Computed values

orthorhombic HgLi2SCl2 in Cmc21, orthorhombic / r²SCAN+rVV10 / static k value 7
hexagonal Cu2Ac2I in P-6m2, hexagonal / r²SCAN+rVV10 / E_f -0.7 eV per atom
orthorhombic V6Si5 in Ibam, orthorhombic / r²SCAN / volume 13 A^3/atom [expt.: volume 13.22 Å³/atom (diffraction)]
ErNbO4 in Cmc21 / r²SCAN (remark: 4f levels left out) / calculated minimum direct energy gap 3.72 eV
rhombohedral Zn2BaLi2 in R-3m, rhombohedral / r²SCAN / magnetic moment per atom 0.0 μB/atom
InSI in Pmmn / DD-RSH-CAM with spin-orbit coupling / calculated VBM–CBM gap 2.6 eV
orthorhombic SnCa3H2 in Cmcm, orthorhombic / r²SCAN with independent particles and r²SCAN's gap / high-frequency dielectric constant ε∞ in the independent-particle approximation 12.08 / polarization anisotropy of the absorption onset 0.12 eV
rhombohedral RhGaO3 in R3c, rhombohedral / r²SCAN / calculated VBM–CBM gap 1.8 eV